Q: What does r2SCAN+rVV10 give for the indium gallium sulfide InGaS3 in #160?
A: The computed energy band gap is 1.5 eV.
Measurements on InGaS3 (P61) find a band gap of 2.73 eV (imaging spectroscopic ellipsometry).

Q: What does r2SCAN+U give for a neutral Ni vacancy in CaNi14FeO16 in Cmmm (Ni-rich)?
A: The defect formation enthalpy ΔHf is 1.0 eV.

Task: estimate the r2SCAN result for the (001) surface of PdAuBi3 in Pm (slab: large).
Answer: r²SCAN adsorption energy of H 0.25 eV, adsorption energy of CO calculated with the r²SCAN functional -0.77 eV and r²SCAN adsorption energy difference ΔE_H − ΔE_CO 1.02 eV

Q: What does r2SCAN give for the scandium tantalum oxide Sc2Ta7O2 in #139?
A: The magnetic moment is 0.0 μ_B/atom.

Task: estimate the r2SCAN+rVV10 result for CsAl3Sb2Te2 in P42/mmc.
Answer: density ρ 4.50 g/cm³, decomposition energy (negative if stable) 32 meV atom⁻¹ and cohesive energy per atom 3.40 eV atom⁻¹

Q: What does r2SCAN give for the hafnium ruthenium tin silicide Hf2Ru4SnSi in #123?
A: The atomic volume is 15 Å3/atom.

Q: What does r2SCAN give for the chromium titanium nitride CrTi2N3 in #129?
A: The magnetic moment is 0.0 μ_B/atom.

Task: estimate the r2SCAN result for the (110) surface of Ca3SbN in Pm-3m.
Answer: specific surface energy 1.0 J/m2

Task: estimate the r2SCAN result for pyrite-type nickel diselenide.
Answer: density ρ 6.55 g/cm³ and cohesive energy per atom 3.56 eV atom⁻¹
As measured, it has a density of 6.72 g/cm³ (pyrite, powder, 298 K, pycnometry).

Task: estimate the the study of a defect in HSE06 (with r2SCAN+rVV10's lattice and size correction) result for H_{i} in sodium lithium antimonide Na3Li3Sb2 in #156.
Answer: donor ionisation energy EC − ED calculated with HSE06 0.97 eV, HSE06 defect acceptor level above the VBM 0.48 eV, deepest defect level from the nearest band edge (HSE06) 0.48 eV and HSE06 formation energy of H_i⁺ at the VBM (H2 gas reference) 0.92 eV

Q: What does r2SCAN give for the cesium tin niobium oxide CsSn2Nb3O10 in #26?
A: The density ρ is 5.49 g/cm³, the decomposition energy (negative if stable) is 63 meV atom⁻¹ and the cohesive energy per atom is 5.87 eV atom⁻¹.

Task: estimate the r2SCAN, against HSE06's band edges result for Mg on Ga's site in ZnGa2HfN4 in Pmn21.
Answer: dopant acceptor ionisation energy from the valence-band edge 0.48 eV and ionization energy of the deepest defect level, measured from the nearer band edge 0.48 eV

Task: estimate the r2SCAN+rVV10 result for MgRu3Os3Al2Si7 in #2.
Answer: magnetic moment 0.0 μ_B/atom

Q: What does vdW-DF-cx give for Hf2Bi2N in R-3m?
A: The density ρ is 12.48 g/cm³, the decomposition energy (negative if stable) is 41 meV atom⁻¹ and the DOS at the Fermi level is 0.49 per eV per atom.

Q: What does BEEF-vdW give for the Ca-Ag compound Ca3Ag2 in #148?
A: The atomic volume is 31 Å3/atom.

Q: What does r2SCAN give for CaRhO3 in Cmcm?
A: The modulus of elasticity in shear is 85 GPa and the modulus of elasticity in tension is 219 GPa.